Calculated properties

wurtzite indium(III) antimonide, uniaxially strained by +3.6% along [11-20] by DFT-PBE -> c lattice constant 7.656 Å, density 5.291 g/cm^3, mean NN distance 2.872 Å, shortest In nearest-neighbour distance 2.872 Å, largest In–ligand distance in the first coordination shell 2.903 Å, average Poisson strain -0.953 %; vs experiment: InSb (P63mc): a = 4.571, c = 7.522 Å (nanostructure, X-ray diffraction); unstrained InSb (zincblende, F-43m): density 5.7751 g/cm³ (300 K)
Pb4GeSn3 [Cm] by MACE-MPA-0 (machine-learned potential) -> bulk modulus B 30 GPa
Zn2SeTe [R3m, rhombohedral] by DFT-r2SCAN (remark: without LO-TO splitting) -> highest optical phonon frequency at Γ 210 cm^-1
HfZr2TiO8 [Cmm2, orthorhombic], (001) biaxial strain, ε = +1.6% by DFT-PBEsol -> calculated band gap 2.49 eV
MgZnSe2 [P3m1], +0.8% biaxial strain in the (0001) plane by DFT-PBEsol -> volume per atom 24.5 Å³/atom
Ge3Si [P3m1, trigonal], uniaxially strained by -1% along [0001] by DFT-PBEsol (remark: without LO-TO splitting) -> highest optical phonon frequency at Γ 396 cm^-1
Sc2Ni2Sn [P4/mbm, tetragonal] by PET-OMat-S (machine-learned potential) -> E_form -0.62 eV atom⁻¹
Sn2SSeTe2 [Cm, monoclinic] by rVV10 -> ⟨d⟩ from the Sn site to its 6 NNs 3.098 Å